Computed values

| crystal | symmetry | case | experiment | theory | remark | result |
|---|---|---|---|---|---|---|
| Zr6Al2GaN3 | C2/m | - | - | r2SCAN | - | cell volume per atom 16.3 Å³ per atom |
| Sc3As2(010) surface | Pnma | 7.7 Å film | - | HISS | doubtful: it includes the strain energy of another functional's geometry | surface energy σ 1.50 J m⁻² |
| K3VO4 (tripotassium vanadate) | I-42m | (100) facet, 5.6 Å film | - | r2SCAN+rVV10 | - | electron affinity 0.54 eV |
| HfNi2Si2 | I4/mmm | iron dopant on a silicon site, 1 in 10 | - | PBEsol | - | near-Fermi-level density of states (DOS, window half-width ≈ 0.4 eV) 0.618 states/eV per atom; near-EF spin polarization -0.05 %; M_tot per cell 0.648 μB; largest local spin magnetic moment μ_spin 0.678 μB |
| PtSTe | Cm | - | - | HSE06+D3(BJ) | - | near-Fermi-level density of states (DOS, window half-width ≈ 0.4 eV) 0.177 states/eV per atom |
| Pt2Sn(100) surface | I4/mmm | 7.8 Å film | - | HSEsol | - | near-Fermi-level density of states (DOS, window half-width ≈ 0.2 eV) 0.467 states/eV per atom |
| Ga2PBi(110) surface | I-42d | 10.4 Å film | - | SCAN | - | ionization potential (IP) 4.77 eV |
| In3AlPSb3 | R3m | - | - | PET-OMAD-S (machine-learned potential) | - | E_f -0.08 eV per atom |
| beta-MoB2 | R-3m | Hf substituting for Mo, 1 in 8 | - | HSE06 | - | near-Fermi-level density of states (DOS, window half-width ≈ 0.4 eV) 0.211 states/eV per atom |
| PdCu4Zn5 | P4/mmm | - | - | MACE-MPA-0 (machine-learned potential) | - | bulk elastic modulus 114 GPa |
| Sr2Si (distrontium silicide) | Pnma | (110) facet, 6.4 Å film | - | PET-OMAD-S (machine-learned potential) | - | surface energy σ 0.42 J m⁻² |
| K4Na2AsBi | P-6m2 | sulfur dopant on an arsenic site, 1 in 4 | - | PBEsol | doubtful | M_tot per cell 0.249 μB; largest local spin magnetic moment μ_spin 0.008 μB |
| La6Sn2Te3S | P-1 | - | - | PBEsol | - | near-Fermi-level density of states (DOS, window half-width ≈ 0.4 eV) 0.457 states/eV per atom |
| AgCu2SbTe4 | I-42m | Bi substituting for Te, 1 in 20 | - | GAM | - | ΔE_sub 0.82 eV |
| Li3ClI2 | Imm2 | selenium dopant on an iodine site, 1 in 10 | - | MACE-MPA-0 (machine-learned potential) | - | ΔE_sub 1.39 eV |
| Sr6Hg4SnGe3 | C2 | - | - | PET-MAD-S 1.6 (machine-learned potential) | - | cell volume per atom 30.4 Å³ per atom |
| MnAu2Ga(110) surface | Fm-3m | 6.7 Å film | - | LDA | doubtful: it includes the strain energy of another functional's geometry | surface energy σ 1.19 J m⁻² |
| SrRhCoSi2 | I-4m2 | (100) surface, 8.0 Å film | - | v2-sregTM | - | electron work function 3.89 eV |
| Cd4HgTe5 | I-4m2 | (100) surface, 4.6 Å film | bulk Cd4HgTe5 (alloy, F-43m): band gap = 1.05 eV (300 K, optical transmission) | r2SCAN | - | theoretical smallest direct gap 1.894 eV |
| Li4Ca3Si2N6 | C2/m | neutral lithium-site vacancy, 30-atom cell | - | GAM | doubtful: the moment doesn't fit the electron count, so bands are partly filled on this k-mesh | theoretical max. energy gap near EF 2.609 eV; theoretical gap between the highest occupied and lowest unoccupied levels 0.000 eV |
| ordered Hf2Ge0.5Si0.5 | P4/mcc | vanadium dopant on a hafnium site, 1 in 16 | - | r2SCAN+SOC | - | near-Fermi-level density of states (DOS, window half-width ≈ 0.4 eV) 0.413 states/eV per atom |
| V3S5 | P1 | - | - | LDA | - | near-Fermi-level density of states (DOS, window half-width ≈ 0.4 eV) 0.591 states/eV per atom; near-EF spin polarization 22.47 %; largest local spin magnetic moment μ_spin 2.054 μB |
| La3FeAl3Si2 | P31m | arsenic dopant on a silicon site, 1 in 6 | - | HSE06 | - | near-Fermi-level density of states (DOS, window half-width ≈ 0.4 eV) 0.319 states/eV per atom |
| Tl4SiS4 | Cc | Cd substituting for Tl (site 1 of 4), 1 in 16 | - | PBEsol | doubtful | ΔE_sub 0.89 eV |